Calculated properties

compound, space group, case, method, remark, result, measured
cubic yttrium rhodium carbide (YRh3C), Pm-3m, "neutral vacancy on the yttrium sublattice, vs. pure elements, 40 atoms/cell", MACE-MPA-0 (machine-learned potential), -, formation energy 4.67 eV, -
monoclinic AlB2N2P, Cm, "oxygen atom occupying a nitrogen lattice site (next to 1 B), doped with 5% oxygen", r2SCAN+D3(BJ), -, lattice constant a 10.84 Å; lattice constant b 2.893 Å; lattice constant c 4.849 Å; mean distance from the doped site to its nearest neighbour 1.416 Å; change in volume per atom -1.847 %, -
tetragonal BaSnF4, -, "antimony atom occupying a tin lattice site, 1/4 substitution", LDA, doubtful, net spin moment of the cell 0.310 μB; largest spin moment on one atom 0.034 μB, -
trigonal ordered In0.5Ga0.5Sb, P3m1, -, PBE, without LO-TO splitting, highest zone-center phonon 195 cm⁻¹, -
rhombohedral cobalt nickel silicide (CoNiSi4), R-3m, -, LDA, doubtful: it includes the strain energy of another functional's geometry, formation energy -0.58 eV per atom, -
monoclinic GeSiCSn, Cm, -, LDA, -, density of states within about 0.4 eV of the Fermi level 0.136 states/eV per atom, -
Ga3As2Sb, C2, "(100) surface, 6.2 Å film", PET-OMAD-S (machine-learned potential), -, surface energy 0.57 J/m², -
ScGa2PO7, Cm, -, GW (G0W0 from PBE), -, calculated band gap 6.45 eV, -
CuPt-ordered Ga0.5In0.5As, -, "neutral vacancy on the indium sublattice, vs. pure elements, 28 atoms/cell", PET-OMAD-S (machine-learned potential), -, formation energy 2.70 eV, -
trigonal Ga6PN2As3, P31m, -, r²SCAN, -, calculated band gap 0.00 eV, -
monoclinic ordered Si0.5Ge2.5N4, Pm, "neutral vacancy on the germanium sublattice (site 2 of 5), 28-atom supercell", r²SCAN, -, net spin moment of the cell 4 μB; largest spin moment on one atom 0.749 μB, -
hexagonal rhenium nitride (Re2N), P63/mmc, "(10-10) surface, 9.8 Å thick film", PBEsol, -, density of states within about 0.2 eV of the Fermi level 0.541 states/eV per atom, -
triclinic cadmium magnesium zinc oxide (CdMgZnO3), P1, -, MACE-MPA-0 (machine-learned potential), -, shear modulus (Hill average) 30.40 GPa; Young's modulus (Hill average) 82.75 GPa; highest zone-centre vibration of the computed cell 528.0 cm⁻¹; energy of mixing from CdZn2O3 and CdMg2O3 in the R3 structure -2.404 meV/atom; Poisson's ratio (Hill average) 0.361; longitudinal speed of sound in a polycrystal 5.271 km/s, -
epsilon-Ag3Sn (100) surface, Pmmn, 4.9 Å thick film, PET-OMat-S (machine-learned potential), -, surface energy 0.54 J/m², -
WMo3N2, Imm2, "(100) surface, 4.2 Å film", PBEsol, doubtful, density of states within about 0.2 eV of the Fermi level 0.923 states/eV per atom, -
beta-Si3N4 (0001) surface, P63/m, 4.4 Å thick film, PBE0@PBE, -, calculated smallest direct gap 3.499 eV, "bulk Si3N4 (cubic spinel, Fd-3m): band gap = 4.8 eV (powder, soft X-ray absorption and emission spectroscopy)"